1. hcp Re in P63/mmc: PBEsol, at 300 K with vibrations, on the crystal relaxed again in that volume 15 Å³ per atom [experiment: volume 14.71 Å³/atom (diffraction)]
2. K3Cu3Th2S7 in #63: HSE06 hybrid DFT volume 24 Å³ per atom [experiment: K3Cu3Th2S7 (Pbcn): volume 23.32 Å³/atom (273 K, diffraction)]
3. Tl6SeI4 in #128: r²SCAN+D4 volume 39 Å³ per atom [experiment: volume 37.04 Å³/atom (diffraction)]
4. K3CdB5O10 in #14: revTPSS (remark: it relaxed far from the starting structure) volume 15 Å³ per atom [experiment: volume 13.75 Å³/atom (296 K, diffraction)]
5. Rb3Ti3O(PO4)3(P2O7) in #29: r²SCANh volume 14 Å³ per atom
6. pyrite-type RhSe2: MS2 volume 18 Å³ per atom [experiment: volume 17.84 Å³/atom (diffraction)]
7. α-ZrSi in #62: DFT (PBE) volume 18 Å³ per atom [experiment: volume 17.41 Å³/atom (diffraction)]
8. Ag in #225: vdW-DF-cx volume 17 Å³ per atom [experiment: volume 17.05 Å³/atom (293 K, diffraction)]
9. chalcopyrite CuGaS2: DFT (PBE) volume 19 Å³ per atom [experiment: volume 18.75 Å³/atom (diffraction)]
10. xenotime HoPO4: LAK volume 12 Å³ per atom [experiment: volume 11.86 Å³/atom (diffraction)]
11. Cr2SiO4 in #70: rVV10 volume 11 Å³ per atom [experiment: volume 10.89 Å³/atom (diffraction)]
12. A15 Mo3Si in #223: vdW-DF-cx volume 14 Å³ per atom [experiment: volume 14.61 Å³/atom (diffraction)]
13. L12 Ni3Al: DFT (PBE) volume 11 Å³ per atom
14. rock salt TiC in #225: MACE-MPA-0 (a learned potential that was trained on PBE), at its own relaxed structure and not DFT's volume 10 Å³ per atom [experiment: volume 10.13 Å³/atom (diffraction)]
15. BaTi4O9 in Pmmn: r²SCANh volume 12 Å³ per atom
16. hcp Ho in P63/mmc: revTPSS volume 30 Å³ per atom [experiment: volume 31.12 Å³/atom (diffraction)]
17. strontium hexaferrite (SrFe12O19): revPBE+D3 (remark: D3 may have made this false) volume 11 Å³ per atom [experiment: volume 10.81 Å³/atom (293 K, diffraction)]
18. PbBi2S4 in #62: OFR2 volume 25 Å³ per atom [experiment: volume 25.19 Å³/atom (diffraction)]
19. Pd2ZrGa in #225: HSEsol volume 16 Å³ per atom
20. Fe3C-type Pd3Si: MS2 volume 14 Å³ per atom
21. B1 LaN: r2SCAN meta-GGA volume 19 Å³ per atom [experiment: volume 18.62 Å³/atom (diffraction)]
22. PbSiO3 in #13: LAK volume 15 Å³ per atom [experiment: volume 14.93 Å³/atom (diffraction)]
23. cubic Lu2O3: B3LYP volume 14 Å³ per atom [experiment: volume 14.04 Å³/atom (diffraction)]
24. cubic Sc2O3 in Ia-3: MS2 volume 12 Å³ per atom [experiment: volume 11.80 Å³/atom (diffraction)]
25. Ag2Mo2O7 in #2: RPBE (remark: it relaxed far from the starting structure) volume 25 Å³ per atom [experiment: volume 13.37 Å³/atom (diffraction)]
26. InBr in #63: vdW-DF2 volume 38 Å³ per atom [experiment: volume 32.67 Å³/atom (diffraction)]
27. kyawthuite (BiSbO4) in #15: PBE+D3 volume 13 Å³ per atom [experiment: volume 12.86 Å³/atom (293 K, diffraction)]
28. marcasite-type RuAs2 in #58: r²SCANh volume 17 Å³ per atom [experiment: volume 16.61 Å³/atom (diffraction)]
29. SrFe2As2 in #139: PBE0 volume 21 Å³ per atom [experiment: volume 19.04 Å³/atom (diffraction)]
30. Cs3Bi2I6Cl3 in P-3m1: AM05 volume 44 Å³ per atom
31. Cs2HgSe2 in Pbam: r²SCAN+D3 volume 40 Å³ per atom [experiment: volume 39.83 Å³/atom (100 K, diffraction)]
32. beta-K3AlF6: MS2 volume 15 Å³ per atom